| Formula | Symmetry | System | Functional | Remark | Result | lab value |
|---|---|---|---|---|---|---|
| ordered CsLi2As0.5Sb0.5 | Pmm2 | - | HSEsol+SOC | doubtful | orientationally averaged effective hole mass (harmonic average) 0.386 m_0 | - |
| ordered Mg0.4Cd0.4Hg0.2Te | Imm2 | under biaxial strain of +1.6% in the (100) plane, other dimensions fixed | HSE | - | calculated E_gap 1.7 eV | - |
| LuFCl2 | C2/c | - | GGA-PBEsol | - | compression modulus 67 GPa | - |
| Ga2AlBN4 | P-42m | - | B3PW91 | - | calculated lowest direct bandgap 4.655 eV | - |
| Ta4AlGe | I422 | - | DFT-LDA | - | calculated E_gap 0.0 eV | - |
| CuSi | Immm | under 10 GPa pressure | r²SCAN | - | volume per atom 13 Å³ per atom | - |
| Ca2AsPS6 | R3 | - | rVV10 | - | effective mass of electrons 0.95 m_0 | - |
| In7NAs6 | R3m | - | r²SCAN | - | formation energy -0.2 eV atom⁻¹ | - |
| double perovskite Ba2InSbO6 | - | - | HSE | - | formation energy -2.2 eV atom⁻¹ | - |
| ordered AgAlSe1.5Te0.5 | C2 | - | GGA-PBEsol | - | calculated E_gap 1.0 eV | - |
| Li2SiF6 | P-31m | - | SevenNet-0 (machine-learned potential) | - | G_H 40.20 GPa; aggregate Young's modulus Y (VRH) 97.32 GPa; C11 104.6 GPa; C12 28.03 GPa; C13 25.69 GPa; C33 139.8 GPa | - |
| ScAlO3 | P21/m | - | r²SCAN | - | formation energy -3.6 eV atom⁻¹ | - |
| NbRh | P2/m | - | HSE | - | calculated E_gap 0.0 eV | NbRh (phase not stated): band gap 0 eV (a metal, no gap) |
| ZrGeO4 | I41/amd | +0.5% biaxial strain in the (001) plane | GGA-PBEsol | - | ΔE vs. the undeformed cell 0.615 meV/atom; average in-plane stress (σ_xx + σ_yy)/2 (tensile > 0) 1.663 GPa | - |
| AuAg2 | C2/m | - | LDA (VWN) | - | DOS within ~0.4 eV of E_F 0.256 states/eV per atom | - |
| CuAgIn2Se2Te2 | P1 | sheared by +0.75% between the [010] and [100] axes | MACE-MPA-0 (machine-learned potential) | - | frequency of the lowest Γ-point optical mode (negative values denote imaginary frequencies) 39.92 cm^-1 | - |
| Ta5Ni2 | I4/mmm | - | HISS | - | calculated E_gap 0.0 eV | - |
| Rb2Pb2S3 | C2/m | - | r²SCAN | - | volume per atom 34 Å³ per atom | - |
| Nb6VZn | I4/mmm | - | GGA-PBEsol | - | frequency of the lowest Γ-point optical mode (negative values denote imaginary frequencies) 90.76 cm^-1 | - |
| layered hexagonal MgMoN2 | - | +2% (0001) biaxial strain | optB88-vdW | - | volume per atom 10 Å³ per atom | unstrained MgMoN2 (P63/mmc): volume 9.68 Å³/atom (298 K, diffraction) |
| K2BaS2 | I4/mmm | - | WC | - | volume per atom 29 Å³ per atom | - |
| TiTa2NbC4 | P4/mmm | - | BLYP | doubtful | DOS within ~0.2 eV of E_F 0.352 states/eV per atom | - |
| Ta2V3Co | R-3m | - | HSE | - | DOS within ~0.2 eV of E_F 0.817 states/eV per atom; G_H 82.47 GPa; aggregate Young's modulus Y (VRH) 221.6 GPa; C11 336.4 GPa; C12 181.6 GPa; C13 172.2 GPa | - |
| hexagonal LiO | - | -1.5% uniaxial deformation along [11-20] | WC | - | ΔE vs. the undeformed cell 0.843 meV/atom; uniaxial normal stress (compression negative) -2.277 GPa | - |